Cs2SrPaSe4 [P2/m] | r2SCAN+rVV10 | volume: 35 Å3/atom
BiAlSe [P21/m] | r2SCAN+rVV10 | volume: 30 Å3/atom
NaCuScCl<sub>6</sub> [C2] | r2SCAN meta-GGA | volume: 24 Å3/atom
Ba<sub>2</sub>YWO<sub>6</sub> [R-3m] | r2SCAN+U | volume: 15 Å3/atom
CsGa(SeO<sub>4</sub>)<sub>2</sub> [C2/m] | r2SCAN meta-GGA | volume: 16 Å3/atom
Ti8MoGa2 [Immm] | r2SCAN meta-GGA | volume: 17 Å3/atom
Tb<sub>4</sub>Ni<sub>11</sub>In<sub>20</sub> [C2/m] | r2SCAN meta-GGA | volume: 19 Å3/atom
Mg<sub>2</sub>Ir<sub>5</sub>SnB<sub>2</sub> [P4/mbm] | r2SCAN meta-GGA | volume: 14 Å3/atom
Rb<sub>3</sub>AgCu<sub>2</sub>F<sub>9</sub> [P-3m1] | r2SCAN meta-GGA | volume: 15 Å3/atom
Y8BSe3S4 [R-3m] | r2SCAN meta-GGA | volume: 22 Å3/atom
Hf<sub>2</sub>ZrAlN [Cmcm] | r2SCAN meta-GGA | volume: 17 Å3/atom
BaCaPtSi<sub>3</sub> [Fmmm] | r2SCAN meta-GGA | volume: 23 Å3/atom
V<sub>2</sub>IrAl [F-43m] | r2SCAN meta-GGA | volume: 14 Å3/atom
Ag<sub>11</sub>In<sub>9</sub> [P2/m] | r2SCAN meta-GGA | volume: 21 Å3/atom
Th<sub>2</sub>CoNiSi<sub>4</sub> [Amm2] | r2SCAN meta-GGA | volume: 17 Å3/atom
CsMnPO3F3 [P21] | r2SCAN+U | volume: 16 Å3/atom; vs experiment: volume 15.68 Å³/atom (100 K, diffraction)
Nb<sub>2</sub>Ge [P4/nmm] | r2SCAN meta-GGA | volume: 17 Å3/atom
La<sub>3</sub>FeCu [C2/m] | r2SCAN meta-GGA | volume: 28 Å3/atom
Na<sub>3</sub>ErY<sub>2</sub>S<sub>6</sub> [C2/m] | r2SCAN meta-GGA | volume: 22 Å3/atom
Cm<sub>4</sub>VO<sub>4</sub>Se<sub>4</sub> [C2/m] | r2SCAN meta-GGA | volume: 20 Å3/atom
BaCuGe [Pnma] | r2SCAN meta-GGA | volume: 27 Å3/atom
C<sub>12</sub>H<sub>12</sub>B<sub>2</sub>N<sub>4</sub> [P2<sub>1</sub>/c] | r2SCAN+rVV10 | volume: 9 Å3/atom
RbK₂In₃I₆ [C2/m] | r2SCAN+rVV10 | volume: 43 Å3/atom
FeNbTe4 [Pmn21] | r2SCAN+rVV10 | volume: 26 Å3/atom
Ba<sub>2</sub>CaSn<sub>6</sub> [P-3m1] | r2SCAN meta-GGA | volume: 32 Å3/atom
NpI<sub>5</sub> [P-1] | r2SCAN+rVV10 | volume: 45 Å3/atom
Tl₂MnCrBr₆ [I4/m] | r2SCAN+U+rVV10 | volume: 29 Å3/atom
Li2UTi2S6 [C2/m] | r2SCAN meta-GGA | volume: 19 Å3/atom
SrNpBr6 [R-3] | r2SCAN+U | volume: 37 Å3/atom
Sc<sub>3</sub>Mo<sub>4</sub> [I4/mmm] | r2SCAN meta-GGA | volume: 19 Å3/atom
MgHfO3 [Pnma] | r2SCAN meta-GGA | volume: 11 Å3/atom
Ta8O13(SO4)8 [R-3] | r2SCAN meta-GGA | volume: 13 Å3/atom